Computed values

r2SCAN run on Pd₂TaIn (space group P4/mmm) finished: L* value = 75, CIELAB a* (+ red, − green) = 2, CIE 1976 b* coordinate = 6, CIELAB chroma C* = 7
r2SCAN run on LaY₂S₃ (space group P3̄m1) (remark: metallic, and in good metals electrons carry most of the heat) finished: bulk/shear modulus ratio = 1.99, longitudinal sound velocity v_L = 5.53 km s⁻¹, speed of sound (transverse waves) = 3.04 km s⁻¹, mean sound velocity v_m = 3.39 km s⁻¹, Debye temperature (Θ_D) = 357 K, glass limit of κ_lat = 0.81 W m⁻¹ K⁻¹
r2SCAN+U run on ferric arsenate (space group I4̄) finished: V/N = 17.8 Å³ per atom; vs measured: FeAsO4 (P21/c): volume 12.36 Å³/atom (diffraction)
r2SCAN+rVV10 run on La3SbAsN (space group P21/m) finished: As quadrupolar coupling magnitude = 14.1 MHz, highest zero-field quadrupole resonance frequency of the As nuclei = 7.33 MHz, principal EFG component V_zz at the N site = -1.25 ×10²¹ V/m², nitrogen electric field gradient (EFG) asymmetry parameter = 0.18, N quadrupolar coupling magnitude = 0.617 MHz, highest zero-field quadrupole resonance frequency of the N nuclei = 0.490 MHz
r2SCAN+U run on Na3NiO3 (space group P-1) finished: hole effective mass at 3° from the b axis = 4.6 m0, hole mass 2° off the a-axis = 17 m0
r2SCAN+rVV10 run on C12H16CaK2N12O16 (space group C2/m) finished: conduction-band density-of-states effective mass = 4.8 m0, conduction band effective density of states N_c at 300 K = 2.6e+20 cm^-3, E_CB2 − E_CB1 = 0.02 eV, hole effective mass m_p* = 18 m0, density-of-states mass m_d* for holes = 16 m0, VB effective density of states at 300 K = 1.6e+21 cm^-3
r2SCAN run on LaCo₂Ga₂ (space group Fmmm) finished: Drude plasma frequency = 2.25 eV, root-mean-square Fermi velocity = 2.82 ×10⁵ m/s, λ × ρ_0 = 30.0 ×10⁻¹⁶ Ω m², min. plasma freq. = 1.58 eV, max. plasma freq. = 2.55 eV, product of resistivity and electron mean free path along the most favourable axis = 23.8 ×10⁻¹⁶ Ω m²
r2SCAN run on SrMgRhZn₂ (space group P4/mmm) finished: Drude plasma frequency = 4.52 eV, root-mean-square Fermi velocity = 6.79 ×10⁵ m/s, λ × ρ_0 = 18.4 ×10⁻¹⁶ Ω m², min. plasma freq. = 4.52 eV, max. plasma freq. = 4.53 eV, product of resistivity and electron mean free path along the most favourable axis = 18.4 ×10⁻¹⁶ Ω m²
r2SCAN run on ZrNb2Sb (space group Cmcm) finished: stiffness coefficient c11 = 189 GPa, stiffness coefficient c12 = 124 GPa, stiffness coefficient c13 = 134 GPa, stiffness coefficient c22 = 242 GPa, stiffness coefficient c23 = 87.9 GPa, stiffness coefficient c33 = 195 GPa
r2SCAN run on Mg₉In₂Bi (space group P4/mmm) finished: 6p orbital population per Bi atom (occupied states) = 4.6, centroid of the occupied Bi 6p PDOS (E_F = 0) = -3.25 eV
r2SCAN+rVV10 run on K₃ScNp₂Te₆ (space group C2/m) finished: magnitude of the Np spin magnetic moment with spin-orbit coupling = 3.70 μ_B
r2SCAN run on CsPb(BF₄)Cl₂ (space group P4̄m2) finished: shortest B–F bond length = 1.40 Å, shortest Pb–F bond length = 2.78 Å, shortest Pb–Cl bond length = 2.86 Å, shortest Cs–F bond length = 3.26 Å
r2SCAN run on Sr₃Ir₂Ga₃ (space group Cmcm) finished: average net Bader charge per Sr atom = 1.31 e, average net Bader charge per Ir atom = -1.66 e, average net Bader charge per Ga atom = -0.21 e
r2SCAN+rVV10 run on KPu₄S₈ (space group C2/m) finished: shortest Pu–S bond length = 2.68 Å, shortest K–S bond length = 3.25 Å
r2SCAN run on Mn₄Co₃Ru (space group Pmmm) finished: Mn 3d projected DOS at the Fermi level (states/eV per Mn atom) = 0.56, Co 3d projected DOS at the Fermi level (states/eV per Co atom) = 0.60, Ru 4d projected DOS at the Fermi level (states/eV per Ru atom) = 1.32
r2SCAN + spin-orbit coupling run on CdRhF6 (space group R-3) finished: magnetocrystalline anisotropy energy per unit volume = -7.78 MJ/m³, magneto-crystalline anisotropy energy E_MCA = -5.3 meV per magnetic atom, spin magnetization = 0.11 T